Calculated properties

Formula & Space group & System & Method & Remark & Volume [Å3/atom] & experimental value \\
\hline
Sc$_5$SbBi$_4$ & I4/m, No. 87 & - & r2SCAN meta-GGA & - & 26.8 & - \\
lead tin selenide Pb$_4$SnSe$_5$ & R$\bar{3}$m, No. 166 & under 3 GPa & DFT (PBEsol) & - & 26.6 & - \\
MgPb4SSe4 & I4/m & at 6 GPa & HSE06 hybrid DFT & - & 24.8 & - \\
ordered Sn$_{0.8}$Ge$_{0.2}$Se & I4, No. 79 & - & DFT (PBEsol) & - & 25.6 & - \\
barium bismuth tantalum oxide Ba$_2$BiTaO$_6$ & C2/m, No. 12 & (010) in-plane biaxial strain of +3% & DFT (PBEsol) & - & 16.1 & - \\
Hg4 S1 Se1 Te2 & I$\bar{4}$, tetragonal & - & SevenNet-l3i5 (machine-learned potential) & - & 32.7 & - \\
tin titanium oxide Sn$_2$TiO$_4$ & P4$_2$/mbc, No. 135 & - & HSE06 hybrid DFT & - & 15.4 & - \\
Zr$_3$Pt$_4$Sb$_2$As$_2$ & I$\bar{4}$2m, No. 121 & - & DFT (PBEsol) & - & 21.6 & - \\
cadmium calcium oxide Cd$_3$CaO$_4$ & Cmmm, No. 65 & (001) in-plane biaxial strain of +0.5% & DFT (PBEsol) & - & 13.2 & - \\
tantalum iron arsenide TaFeAs & P$\bar{6}$2m, No. 189 & - & PET-OMat-S (machine-learned potential) & - & 14.1 & - \\
B2 MnNi & Pm$\bar{3}$m, No. 221 & - & DFT (PBEsol) & - & 11.8 & volume = 13.23 Å³/atom (diffraction) \\
Sr$_4$ZnCdSi$_4$O$_2$S$_{12}$ & P$\bar{4}$, No. 81 & - & MACE-MPA-0 (machine-learned potential) & - & 23.5 & - \\
La-Ag-Au-Sn compound La$_2$AgAuSn$_4$ & Amm2, No. 38 & - & r2SCAN meta-GGA & - & 25.9 & - \\
orthorhombic MnAl$_6$ & - & -0.8% [010] uniaxial strain & PET-OMat-S (machine-learned potential) & - & 15.2 & - \\
europium bismuth antimonide Eu$_2$BiSb$_2$ & Immm, No. 71 & under 2 GPa & DFT (PBEsol) & - & 28.6 & - \\
Ru-Pt compound Ru$_9$Pt & P$\bar{6}$m2, No. 187 & under 5 GPa & DFT (PBEsol) & - & 13.3 & - \\
CsCdAs$_3$O$_6$ & R3, No. 146 & - & DFT (PBEsol) & - & 19.9 & - \\
Ge$_2$TeSe$_6$ & P$\bar{3}$1m, No. 162 & - & r2SCAN+D3(BJ) & - & 24.9 & - \\
MgPt4PdSb & P4/mmm & - & DFT (PBEsol) & - & 16.6 & - \\
MgAg$_2$GeSe$_4$ & C2, No. 5 & - & MACE-MPA-0 (machine-learned potential) & - & 26.7 & - \\
Co-Ir-Cu-Zn compound CoIrCuZn & F$\bar{4}$3m, No. 216 & - & PET-OMat-S (machine-learned potential) & - & 12.9 & - \\
C8H16N2O8S2 & P-1 & at 1.5 GPa & rVV10 & - & 8.6 & C8H16N2O8S2 (P-1) at ambient pressure: volume = 9.32 Å³/atom (295 K, diffraction) \\
anatase-type SnO2 & I41/amd & - & MS-B86bl & - & 14.0 & SnO2 (P42/mnm): volume = 11.97 Å³/atom (diffraction) \\
K$_2$CdSiTe$_4$ & Fmm2, No. 42 & - & r2SCAN meta-GGA & - & 33.5 & - \\
iron oxide Fe$_9$O$_{10}$ & P$\bar{1}$, No. 2 & - & DFT (PBEsol) & not the ground state & 9.8 & - \\
iron zirconium silicide Fe$_2$ZrSi$_2$ & I4/mmm, No. 139 & - & DFT (PBEsol) & - & 13.5 & - \\
niobium tungsten boride NbWB$_2$ & P$\bar{1}$, No. 2 & - & PET-OMAD-S (machine-learned potential) & - & 10.7 & - \\
TaNb$_3$As$_2$P$_2$ & Cm, No. 8 & (001) in-plane biaxial strain of +2.25% & r2SCAN meta-GGA & - & 17.1 & - \\
OsIn3 & P42/mnm & - & r2SCAN meta-GGA & - & 22.7 & - \\
CF5NS2 & P-1 & at 4.5 GPa & r2SCAN+D3(BJ) & - & 11.9 & CF5NS2 (P-1) at ambient pressure: volume = 15.72 Å³/atom (diffraction) \\
V6Ga2C & P4/mmm & - & BEEF-vdW & - & 12.9 & - \\
Sr2SnSb2 & Cmc21 & - & vdW-DF-cx & - & 34.1 & - \\